With DFT (PBEsol), we obtain for SnTeSe (space group #8) a density of 6.237 g/cm³, a mean distance to the nearest neighbour of 2.801 Å, a lattice constant a of 13.25 Å, a lattice constant b of 7.881 Å, a lattice constant c of 7.901 Å and a β of the conventional cell of 122.9 °.
With optB88-vdW, we obtain for Al3PAs2 (space group #119) a hole mass (harmonic mean over directions) of 0.276 m_e, a shear modulus (Hill average) of 44.34 GPa, a Young's modulus (Hill average) of 110.5 GPa, an elastic constant C11 of 140.1 GPa and an elastic constant C12 of 25.32 GPa.
With DFT (PBE), we obtain for AgCNS (space group #186) a formation energy of 0.20 eV per atom. In the lab, AgCNS (C2/c) shows a formation enthalpy of 0.228 eV/atom (298 K).
With PW91, we obtain for RuCoAl2 (space group Fm-3m) a density of states within about 0.2 eV of the Fermi level of 0.509 states/eV per atom and a mean Fermi velocity of 4.714 10⁵ m/s.
With DFT (PBEsol), we obtain for HfSi2O6 (space group #21) (at 3 GPa) a computed smallest direct gap of 5.251 eV.
With HSE06@PBE, we obtain for tungsten trioxide (space group #63) (+1.6% biaxial strain in the (010) plane) a computed band gap of 2.78 eV. In the lab, unstrained WO3 (P21/c) shows a band gap of 2.8 eV (approximate).
With PBEsol0, we obtain for MoWSe4 (space group #187) (+1.6% biaxial strain in the (0001) plane) a computed band gap of 1.94 eV. When Mo0.5W0.5Se2 (monolayer, P63/mmc) is measured, the optical gap is 1.57 eV (monolayer, 300 K, photoluminescence).
Calculations on SmCoIn3 (space group P4/mmm) with DFT (PBE) yield a volume of 21.9 Å³ per atom.
Calculations on AuGaSe2 (space group P3m1) with SCAN yield a density of states within about 0.2 eV of the Fermi level of 0.268 states/eV per atom.
Calculations on WSnO5 (space group #6) with DFT (PBEsol) yield a lowest optical phonon at the zone centre (negative if imaginary) of -102.6 cm⁻¹.
Calculations on Mo3TiSe4Te4 (space group #156) (-1% biaxial strain in the (0001) plane) with PBE+D3(BJ) yield a density of states within about 0.4 eV of the Fermi level of 0.334 states/eV per atom, an energy relative to the unstrained cell of 2.556 meV/atom and a mean in-plane stress, positive in tension of -1.662 GPa.
With MACE-MPA-0 (machine-learned potential), we obtain for MoNbN2 (space group #194) a lowest optical phonon at the zone centre (negative if imaginary) of 108.9 cm⁻¹.
With HSE06 hybrid DFT, we obtain for a nanosheet of antimony telluride a computed band gap of 1.05 eV.
Calculations on a nanosheet of Sn2SiGeSe8 (+4.8% biaxial strain in its plane) with DFT-LDA yield an electron affinity of 5.99 eV.
With r2SCAN meta-GGA, we obtain for AlB2N3 (space group #8) a volume of 8.6 Å³ per atom.
With rSCAN, we obtain for WMoTi2CN (space group #44) a density of states within about 0.2 eV of the Fermi level of 0.732 states/eV per atom.
With mBJ, we obtain for ZrAl2BaO6 (space group #155) a computed smallest direct gap of 3.767 eV.
Calculations on mercury sulfide (space group #186) (+2% uniaxial strain along [11-20]) with DFT (PBEsol) yield a computed band gap of 0.00 eV. When unstrained HgS (trigonal) is measured, the band gap is 2.0 eV (approximate value).
With PBE+D3(BJ), we obtain for HfSnS4 (space group P2/m) a volume of 22.3 Å³ per atom.
With MS2, we obtain for Hf2PbBaO6 (space group #123) (remark: doubtful) a hole mass (harmonic mean over directions) of 1.465 m_e.
Calculations on In2CO3 (space group #193) with MACE-MPA-0 (machine-learned potential) yield a lowest optical phonon at the zone centre (negative if imaginary) of -126.0 cm⁻¹.
Calculations on AlGa4P5 (space group #44) (-1.5% biaxial strain in the (010) plane, other dimensions held) with DFT (PBE) yield a mean distance to the nearest neighbour of 2.355 Å, a shortest distance from Al to its first shell of neighbours of 2.351 Å and a longest distance from Al to its first shell of neighbours of 2.363 Å.
With RPBE+D3, we obtain for AlGaSb2 (space group #8) a computed band gap of 0.64 eV.
With optB88-vdW, we obtain for Zr5AsPTe4 (space group #160) (+2% biaxial strain in the (0001) plane, other dimensions held) a density of states within about 0.4 eV of the Fermi level of 0.368 states/eV per atom.